Benchmark for AgNO3 (Pbca)

Bulk modulus. Calculations give 34.9 GPa with r2SCAN and 44 GPa with r2SCAN+rVV10. In the lab it is 28.8 GPa.

Density. Calculations give 4.44 g/cm³ with r2SCAN, 4.34 g/cm³ with HSE06+D3 and 4.62 g/cm³ with r2SCAN+rVV10. In the lab it is 4352 kg/m³, or 4.352 g/cm³ (orthorhombic, 293 K), 4.35 g/cm³ (orthorhombic), 4.4 g/cm³ (298 K) and 4.3 g/cm³ (293 to 298 K).

Volume. Calculations give 12.02 Å³/atom with r2SCAN+rVV10, 12.72 Å³/atom with r2SCAN and 12.99 Å³/atom with HSE06+D3. In the lab it is 12.97 Å³/atom (diffraction).